Calculations on CdMgS8Zn6 (P-42m, #111) with PBE yield a hole effective mass (harmonic mean over directions) of 0.405 mₑ, a G_Hill of 28.23 GPa, a Young's modulus (Voigt–Reuss–Hill average) of 74.09 GPa, an elastic stiffness c11 of 89.50 GPa and an elastic stiffness c12 of 54.15 GPa.

Calculations on a freestanding sheet of PSi (-1% in-plane biaxial strain) with r2SCAN yield an ionization energy of 6.07 eV.

With LAK, we obtain for Hg-1223 (Ba2Ca2Cu3HgO8) a mean density of states in a window of roughly ±0.4 eV centred on E_F of 0.166 states/eV per atom.

Calculations on B4C4ScSr (P4/m, #83) (ε_[110] = -3%, uniaxial) with PBEsol yield a mean density of states in a window of roughly ±0.2 eV centred on E_F of 0.115 states/eV per atom, a strain energy of 12.66 meV atom⁻¹ and a uniaxial stress (+ tensile, − compressive) of -13.26 GPa.

Calculations on Ru5Rh (P-3m1) (-2.4% biaxial strain in the (0001) plane) with PBE yield a (0001) out-of-plane strain of 1.420 %.

In experiments on O2Si (P3221), the highest zone-centre phonon is 1157 cm⁻¹ (1.5 K, infrared reflectivity fit). Calculations on alpha-quartz O2Si (P3221, #154) with PBE (remark: without LO-TO splitting) yield a top zone-centre optical mode of 1131 cm-1.

With PBEsol, we obtain for CoNiRu (P21/m, #11) (+0.5% isotropic strain within the (100) plane) a mean density of states in a window of roughly ±0.2 eV centred on E_F of 1.444 states/eV per atom, a spin polarization near E_F of -16.63 %, a largest single-site spin moment (m_max) of 1.090 μB, a strain energy of 0.865 meV atom⁻¹ and an average of the two in-plane principal stresses (tension taken as positive) of 2.399 GPa.

Calculations on N2TiZr (P4/mmm, #123) (+1.5% isotropic strain within the (100) plane) with MACE-MPA-0 (machine-learned potential) yield a V/N of 11.3 Å3/atom.

With LAK, we obtain for AlRu3Si2W3 (P-62m, #189) (at a pressure of 2 GPa) a calculated E_gap of 0.00 eV.

Calculations on Ge3Si5 (Cm, #8) (at a pressure of 2 GPa) with HSE06@PBE yield a calculated E_gap of 0.85 eV.

With r2SCANh, we obtain for GaInSc2Se6 (R3, #146) (+2% isotropic strain within the (0001) plane) a calculated E_gap of 1.05 eV.

Calculations on In2O6SiZn (I4/m, #87) with MACE-MPA-0 (machine-learned potential) yield a V/N of 10.8 Å3/atom.